Computed values

According to r²SCAN, orthorhombic DyIrAl₂ [No. 63] (in the unit cell of DyNiAl₂) has a net magnetic moment of 1.3 μB/atom.

According to GGA-PBEsol, monoclinic Nb₂TaSiGe₅ [No. 5] has a bulk modulus of 166 GPa.

At the SG4 level, trigonal Cd₄HgZnSe₆ [No. 156] shows a lowest optical phonon at the zone centre (negative if imaginary) of 16.47 cm⁻¹.

At the vdW-DF-C09 level, rhombohedral PbBi₂S₄ [No. 166] shows a volume of 26 Å³/atom. When PbBi2S4 (Pnma) is measured, the volume is 24.86 Å³/atom (diffraction).

According to rev-vdW-DF2, orthorhombic CN₆O [No. 62] (P = 1 GPa) has a calculated band gap of 3.4 eV.

According to HSE, In4AlSb5 [R-3m] has a density of states within about 0.2 eV of the Fermi level of 0.537 states/eV per atom.

According to GGA-PBEsol, Rb2CaMgSb2 [P-4m2] (remark: doubtful) has a hole mass (harmonic mean over directions) of 0.815 m_e.

According to GGA-PBEsol, orthorhombic La₂Pt₃In₃ [No. 38] has a formation energy of -0.7 eV/atom.

According to PET-OMAD-S (machine-learned potential), monoclinic Rh₁₀TiGe₅ [No. 6] has a lowest optical phonon at the zone centre (negative if imaginary) of 60.78 cm⁻¹.

According to r²SCAN+D3(BJ), monoclinic HfSn₂S₆ [No. 12] (in the unit cell of HfSn₂Se₆) has a mean distance to the nearest neighbour of 2.592 Å and a mean distance from the S site to its 3 nearest neighbours of 2.605 Å.

According to MS2, monoclinic Na₂ScSbSe₂S₂ [No. 10] has a calculated smallest direct gap of 1.659 eV.

According to r²SCAN, tetragonal Mn₂Co₅Pt [No. 99] (under biaxial strain of +3% in the (110) plane) has a density of states within about 0.2 eV of the Fermi level of 0.660 states/eV per atom, a spin polarisation near the Fermi level of -55.66 % and a largest spin moment on one atom of 3.696 μB.

According to r²SCAN, CmCl3 [P63/m] has a volume of 25 Å³/atom.

According to r²SCAN, tetragonal Cu₅AgSe [No. 123] has a density of states within about 0.2 eV of the Fermi level of 0.355 states/eV per atom.

At the GGA-PBEsol level, Nb2W2CN2 [P1] shows a volume of 11 Å³/atom.

According to GGA-PBEsol, CaLa3Pt2Si2 [P1] has a density of states within about 0.4 eV of the Fermi level of 0.775 states/eV per atom and an energy relative to the Pm order of 2.473 meV/atom.

At the rVV10 level, tetragonal CBrN [No. 129] (P = 0.5 GPa) shows a volume of 21 Å³/atom.

At the GGA-PBEsol level, tetragonal AgReO₄ [No. 110] shows a formation energy of -1.3 eV/atom. As measured, AgReO4 (I41/a) has a formation enthalpy of -176 kcal/mol (298 K).

According to r²SCAN, Co3Ni3Pt2 [Pmmm] has a density of states within about 0.2 eV of the Fermi level of 0.810 states/eV per atom, a spin polarisation near the Fermi level of -65.85 % and a largest spin moment on one atom of 2.030 μB.

At the GGA-PBEsol level, Ba4Al6O12S [I-43m] shows a Poisson's ratio (Hill average) of 0.310, a longitudinal speed of sound in a polycrystal of 6.063 km/s, a transverse speed of sound in a polycrystal of 3.180 km/s and an elastic Debye temperature of 400.0 K.

At the rVV10 level, orthorhombic PbSnS₂ [No. 38] shows a formation energy of -0.6 eV/atom.

According to Stillinger-Weber (force field), Zn6SSe2Te3 [Aem2] has a transverse speed of sound in a polycrystal of 2.472 km/s and an elastic Debye temperature of 281.3 K.

At the GGA-PBEsol level, tetragonal Lu₂BiO₂ [No. 139] (P = 8 GPa) shows a calculated band gap of 0.0 eV. Experimentally, Lu2BiO2 (ThCr2Si2 type, I4/mmm) at ambient pressure has a band gap of 0 eV (a metal, no gap).

At the r²SCAN level, trigonal CdMg₂ZnS₄ [No. 156] shows a bulk modulus of 63 GPa.